DFT results

a Pourbaix diagram (r2SCAN, with tabulated energies of ions and oxides) predicts that lanthanum(III) tungstate (La2W3O12) (C2/c, no. 15) (pH: 7) has a thermodynamic driving force for aqueous decomposition at pH 7 and a potential of 1.23 V of 0.02 eV atom⁻¹, a proportion of atoms other than O and H forming aqueous or gaseous species at 1.23 V and pH 7 of 100 % and a volume of oxygen-bearing solid decomposition products relative to the original volume at 1.23 V and pH 7 of 0.0.

HSE06 predicts that GaGeSbO6 (P4_2nm, no. 102) has a ΔH_f of -1.66 eV atom⁻¹.

r2SCAN+rVV10 predicts that KHfSeS (P21/m) has a volumetric mass density of 5.91 g/cm³, an E_coh of 4.95 eV atom⁻¹ and a total DOS at the Fermi energy of 0.349 per eV per atom.

r2SCAN+rVV10 gives Cs4ZnP2 (R-3m) a ΔH_f of -0.53 eV atom⁻¹.